Computed values

cubic perovskite NaSbO3; vdW-DF2 (remark: doubtful: it includes the strain energy of another functional's geometry); ΔE (vs. Pnma phase) 150.4 meV/atom
In3PSb2 in Fmmm; DFT (PBE) (remark: doubtful: the cell's symmetry or starting geometry may have kept it from a lower structure); lattice parameter along the a axis 5.936 angstrom; b-axis length 5.943 angstrom; unit cell dimension c 18.08 angstrom; volumetric mass density 6.444 g cm⁻³; mean NN distance 2.846 angstrom
AuBiP2O7 in C2, No. 5; MACE-MPA-0 (machine-learned potential); formation enthalpy -1.80 eV atom⁻¹
BaCaTi2O6 in P4mm; hybrid DFT (HSE06); computed min. direct gap 3.944 eV
Gd2Rh5C4 in Fmmm, No. 69; PBE+U; lattice parameter along the a axis 5.332 angstrom; b-axis length 10.36 angstrom; unit cell dimension c 10.70 angstrom
W3VS8 in P-6m2, -2.25% biaxial strain in the (0001) plane, other dimensions held; PBE+D3(BJ); net magnetization 0.06 μB/atom
PtAgSn2 in P-3m1, No. 164; DFT (PBE) (remark: without LO-TO splitting); highest Γ-point phonon frequency 161 cm-1
Ni2LiAg3H4 in Amm2, No. 38; PET-OMat-S (machine-learned potential); lowest zone-center optical phonon frequency (negative if imaginary) 45.23 cm-1
ordered In0.5Al0.5As0.5Sb0.5 in P3m1, No. 156; DFT (PBE); formation enthalpy -0.22 eV atom⁻¹
GeSi2O6 in C222, No. 21, -1% uniaxial deformation along [001]; DFT (r2SCAN); V/N 14.5 Å^3/atom
KGaSe2 in I-42d, No. 122, under biaxial strain of +1.6% in the (001) plane; HSE06@PBE; computed energy gap 2.46 eV
WCoGe in P-62m, No. 189; DFT (LDA); density of states N(E) averaged over approximately EF ± 0.2 eV 1.318 states/eV per atom; maximum atom-resolved spin moment 0.000 μB
pyrite-type PtSb2 in Pa-3, No. 205; DFT (PBE); V/N 23.4 Å^3/atom; vs measured: volume 22.28 Å³/atom (diffraction)
alumotantite (AlTaO4), under biaxial strain of -1.6% in the (010) plane; hybrid DFT (HSE06); computed min. direct gap 4.995 eV
ordered W0.25Mo0.75S1.5Se0.5 in Pm, No. 6, +0.5% uniaxial deformation along [010]; PBE+D3(BJ); V/N 18.0 Å^3/atom
parkerite-type Pd3Bi2Se2, under biaxial strain of +2% in the (100) plane; DFT (PBE); density of states N(E) averaged over approximately EF ± 0.4 eV 0.355 states/eV per atom; E(ε) − E(0) 3.138 meV/atom; mean biaxial stress (tension positive) 1.261 GPa
ZnSnO2 in I4mm, No. 107; PBEsol+D3(BJ); hole eff. mass (directional harmonic avg.) 0.543 m_e
ZrSn3S8, 2D sheet, biaxially strained in plane by -2.4%; hybrid DFT (HSE06); electron affinity (EA) 5.51 eV
TaGeSi in Fdd2, No. 43, +1% uniaxial deformation along [100]; PET-OMat-S (machine-learned potential); E(ε) − E(0) 1.074 meV/atom; σ_uniaxial (tensile > 0) 2.202 GPa
GaAl2B3N6 in Cm, No. 8; SevenNet-0+D3(BJ) (machine-learned potential); VRH shear modulus G 112.3 GPa; Hill-averaged Young's modulus 293.4 GPa; Poisson's ratio νH in the Hill approximation 0.306; calculated Vickers hardness (empirical relation) 16.96 GPa; polycrystalline longitudinal sound velocity 9.960 km s⁻¹; polycrystalline transverse sound velocity 5.269 km s⁻¹
stannite Cu2CdSiTe4 in I-42m, No. 121; DFT (r2SCAN); lowest zone-center optical phonon frequency (negative if imaginary) 45.22 cm-1
CuZnS2 in P-4m2, No. 115; DFT (PBEsol); density of states N(E) averaged over approximately EF ± 0.2 eV 0.628 states/eV per atom; avg. Fermi velocity vF 3.483 10⁵ m/s; VRH shear modulus G 23.37 GPa; Hill-averaged Young's modulus 64.31 GPa; elastic stiffness coefficient c11 120.0 GPa; elastic stiffness coefficient c12 57.76 GPa
Pb2HfNbO6 in P4/mmm, No. 123, under an applied pressure of 5 GPa; DFT (PBE); computed energy gap 0.00 eV
ordered Zn2Sn0.5Si0.5O4 in F-43m, No. 216; DFT (r2SCAN); V/N 10.7 Å^3/atom
ordered Hf0.25Ti0.25Zr0.5O2 in I-42m, No. 121, under biaxial strain of +0.75% in the (001) plane; DFT (PBEsol) (remark: without LO-TO splitting); highest Γ-point phonon frequency 723 cm-1
Cr2MnSb3 in P-3m1, No. 164, under biaxial strain of -1% in the (0001) plane; DFT (PBEsol); net magnetization 1.32 μB/atom
Li2FeNi3O8 in R-3m, -1.5% uniaxial strain along [0001]; PET-OMat-S (machine-learned potential); V/N 9.7 Å^3/atom
La3YO6 in Cm, No. 8; DFT (PBEsol) (remark: doubtful); hole eff. mass (directional harmonic avg.) 2.181 m_e
Sn2Si6C5Ge3 in P3m1; DFT (LDA) (remark: doubtful: it includes the strain energy of another functional's geometry); formation enthalpy 0.28 eV atom⁻¹
Er2YMn2Ge2 in Pbcm, No. 57; DFT (PBE); lattice parameter along the a axis 5.898 angstrom; b-axis length 7.565 angstrom; unit cell dimension c 13.00 angstrom
ordered CuIn0.5Ga0.5O2 in P-3m1, No. 164, under biaxial strain of +2.4% in the (0001) plane; DFT (PBE); V/N 13.3 Å^3/atom
SOD-MgO; DFT (r2SCAN); formation enthalpy -2.77 eV atom⁻¹; vs measured: MgO (Fm-3m): formation enthalpy -603 kJ/mol (from combustion enthalpy of the element)